Calculated properties

| crystal | symmetry | case | method | remark | result | experimental value |
|---|---|---|---|---|---|---|
| 1T-tin diselenide | P3̄m1 | two-dimensional (2D) nanosheet, 5 layers | PBEsol+D3(BJ) | - | theoretical bandgap energy 0.46 eV | bulk SnSe2 (P-3m1): band gap 1.02 eV |
| α-quartz silica(0001) surface | - | 9.1 Å film | PW91 | - | IP 8.44 eV | SiO2 (amorphous): ionisation energy 9.4 eV |
| rhombohedral antimony selenide | - | neutral antisite selenium on the antimony sublattice (Se_Sb), 35-atom cell, Se-rich | PBE+D3(BJ) | doubtful | E_f 1.01 eV | - |
| α-tantalum hemicarbide(101̄0) surface | - | 8.0 Å film | LDA | - | mean density of states in a window of roughly ±0.2 eV centred on EF 0.803 states/eV per atom | - |
| GaNbO4 | Cmmm | (010) surface, 6.7 Å film | HSE06@PBE | - | IP 8.47 eV | - |
| Zr₄CAs₄ | I4/mmm | - | PBEsol | without LO-TO splitting | top zone-centre optical mode 370 cm^-1 | - |
| WMoS₄ | Pm | - | HSE06@PBE | - | theoretical bandgap energy 1.33 eV | WMoS4 (alloy, P63/mmc): band gap 1.4 eV (photoluminescence at ambient conditions) |
| ScBiSb₂Se₆ | - | two-dimensional (2D) nanosheet | LDA | doubtful | IP 6.02 eV | - |
| HfMoAs₂ | Imm2 | neutral missing arsenic atom (v_As) (next to 4 Hf and 2 Mo), 36-atom cell, from the pure elements | r2SCAN | doubtful: it includes the strain energy of another functional's geometry | E_f 3.46 eV | - |
| MgCdTe2 | R3m | (11-20) surface, 9.2 Å film | PBE+D4 | - | electron affinity (EA) 3.58 eV | - |
| zirconium nitride | - | film, in (101̄0) orientation,, about 8 Å thick | PBE | - | cell parameter a 3.193 angstrom; cell length b 5.493 angstrom; nearest-neighbor distance averaged over all atoms 2.243 angstrom; distance between the outermost atomic planes 6.915 angstrom | - |
| ZrGeO4 | I41/a | (001) surface, 7.9 Å film | PBEsol | - | electron affinity (EA) 3.73 eV | - |
| Zr₂VSe₆ | - | two-dimensional (2D) nanosheet | PBEsol | - | net magnetic moment μ 0.13 Bohr magnetons per atom | - |
| rocksalt rubidium iodide | Fm3̄m | bromine replacing iodine (Br_I), 1 in 16 | PBE | - | cell parameter a 7.458 angstrom; ⟨dNN⟩ (dopant site, 6-fold coordination) 3.625 angstrom; relative change in volume per atom -1.079 % | - |
| germanium nitride | P31c | neutral nitrogen interstitial (Nᵢ), 28-atom cell, N-rich | MACE-MPA-0 (machine-learned potential) | - | E_f 3.65 eV | - |
| SnSiO₄ | - | film, in (010) orientation,, about 9 Å thick ({100} on the underlying tetragonal axes), with Se for the outermost O | HSE06 | - | IP 5.96 eV | - |